Calculated properties

Calculations on LaPdIn (P6̄m2) with PET-OMAD-S (machine-learned potential) (remark: doubtful: it relaxed to a cell whose proportions differ from the given one's by over 8%; without LO-TO splitting) yield a highest optical phonon frequency at Γ of 159 1/cm.
With r2SCAN+D3(BJ), we obtain for TiPtSe₂Te₂ (P3m1) (-1.5% [11̄00] uniaxial strain) an average strain perpendicular to the loading direction of 0.648 %.
Calculations on RePd5 (Cmmm) (+1.2% biaxial strain in the (001) plane) with HSE06 yield a cell volume per atom of 15 Å^3/atom.
Calculations on AgYS2 (R3m) with PBEsol yield a cell volume per atom of 23 Å^3/atom.
With CHGNet 0.3.0 (machine-learned potential), we obtain for Ca₃CdNb₂O₉ (P3̄m1) a cell volume per atom of 14 Å^3/atom.
Calculations on Ag2SiSSe2 (Cmc21) with r²SCAN yield a cell volume per atom of 23 Å^3/atom.
Calculations on Sc₂Se₃ (Fddd) (+3% [001] uniaxial strain) with LDA (remark: doubtful) yield an electron effective mass m* of 0.42 m₀.
With PBEsol, we obtain for Sr₂In₆Sn (P3̄m1) an elastic modulus C44 of 17.44 GPa, a ν_H of 0.310, a speed of sound (longitudinal, polycrystalline) of 3.188 km/s, a transverse wave speed c_T in a polycrystalline solid of 1.672 km/s and an elastic-constant Debye temperature T_D of 183.7 K.
Calculations on Ti3MoAl2 (P-3m1) with r²SCAN yield a mean density of states in a window of roughly ±0.2 eV centred on E_F of 0.397 states/eV per atom.
Calculations on BaSn3S4 (Cmmm) with r²SCAN yield a B_0 of 54 GPa.
Calculations on MnFe5PtCo (Amm2) (at 5 GPa) with TASK yield a mean density of states in a window of roughly ±0.2 eV centred on E_F of 0.441 states/eV per atom, a spin polarization near the Fermi level of -46.67 % and a maximum atom-resolved spin moment of 3.524 μ_B.
Calculations on In₂GaPAs₂ (I4̄m2) with MACE-MPA-0 (machine-learned potential) yield an elastic modulus C44 of 38.35 GPa, a ν_H of 0.311, an empirically estimated Vickers hardness of 3.910 GPa, a speed of sound (longitudinal, polycrystalline) of 4.358 km/s, a transverse wave speed c_T in a polycrystalline solid of 2.281 km/s and an elastic-constant Debye temperature T_D of 254.2 K.
With r²SCAN, we obtain for Ti2BAs (Cmcm) (on the lattice of Zr2BAs) a mean density of states in a window of roughly ±0.2 eV centred on E_F of 0.517 states/eV per atom.
With HSE06, we obtain for Mg₆Zn₄CdSi (Cmmm) a cell volume per atom of 19 Å^3/atom.
Calculations on Ru₂AgCu₃ (Amm2) with HISS yield a mean density of states in a window of roughly ±0.2 eV centred on E_F of 0.493 states/eV per atom.
Calculations on Co₂Pd₃Pt₄ (C2/m) with PBEsol yield a cell volume per atom of 14 Å^3/atom.
With HSEsol, we obtain for Hf2SnV2Te10 (P-3m1) a maximum atom-resolved spin moment of 1.957 μ_B.
With HSE06, we obtain for W2Co2NiRh (C2) (+0.8% biaxial strain in the (001) plane) a calculated energy gap of 0.0 eV.
With HSEsol, we obtain for ScAuSn (P6₃/mmc) a calculated energy gap of 0.0 eV.
Calculations on Fe3Ni2 (P-3m1) with mBEEF yield a magnetic moment per atom of 2.1 μB per atom. As measured, Fe0.6Ni0.4 (alloy, Fm-3m) has a saturation moment per atom of 1.673 μB (5 K, SQUID magnetometry).
With r²SCAN, we obtain for Ni₄BGe (P4/mmm) (constrained to the Ni₄BSi lattice) a B_0 of 244 GPa.
With HSE06, we obtain for PuSi₂ (P6/mmm) (remark: not the ground state) a mean density of states in a window of roughly ±0.2 eV centred on E_F of 0.317 states/eV per atom, a spin polarization near the Fermi level of 30.14 % and a maximum atom-resolved spin moment of 5.153 μ_B.
Calculations on Hg4STe3 (R3m) with Stillinger-Weber (force field) yield a lowest q = 0 optical phonon frequency ν_opt (minus sign if imaginary) of 26.81 1/cm.
Calculations on MgCr₃VSe₈ (R3m) with r²SCAN yield an E_form of -0.9 eV atom⁻¹.